Simulation summary

With rVV10, we obtain for NbMo2Se2Te4 (P-6m2) an electronic density of states near the Fermi level (within about 0.2 eV) of 0.536 states/eV per atom.
With DFT (r2SCAN), we obtain for monoclinic SnCuLaS₃ (P2₁/m, no. 11) (biaxially strained by +1% in the (001) plane) (remark: doubtful: it relaxed to a cell whose proportions differ from the given one's by over 8%) a volume of 24.9 Å³/atom.
Calculations on β-gallium(III) nitride (under uniaxial strain of +3% in the [111] direction) with WC yield a volume of 12.0 Å³/atom. In experiments on unstrained GaN (P63mc), the volume is 11.52 Å³/atom (diffraction).
With evGW@r2SCAN, we obtain for SiSSe (Ima2) (at 8 GPa) a calculated smallest valence-to-conduction band gap at the same k-point of 3.452 eV.